Computed values

Within PBEsol, rock salt magnesium selenide (at 1.5 GPa) is found to have an atomic volume of 20 Å3/atom.
Within revPBE, LaPt5 (space group No. 191) is found to have an atomic volume of 19 Å3/atom. When it is measured, the volume is 18.42 Å³/atom (diffraction).
Within PBEsol, hcp Zn (space group P63/mmc) is found to have an atomic volume of 14 Å3/atom. In experiments on it, the volume is 15.21 Å³/atom (diffraction).
zinc blende mercury sulfide (at 1 GPa) was studied in PBEsol, where its atomic volume equals 25 Å3/atom. Experiment gives HgS (F-43m) at ambient pressure a volume of 25.05 Å³/atom (diffraction).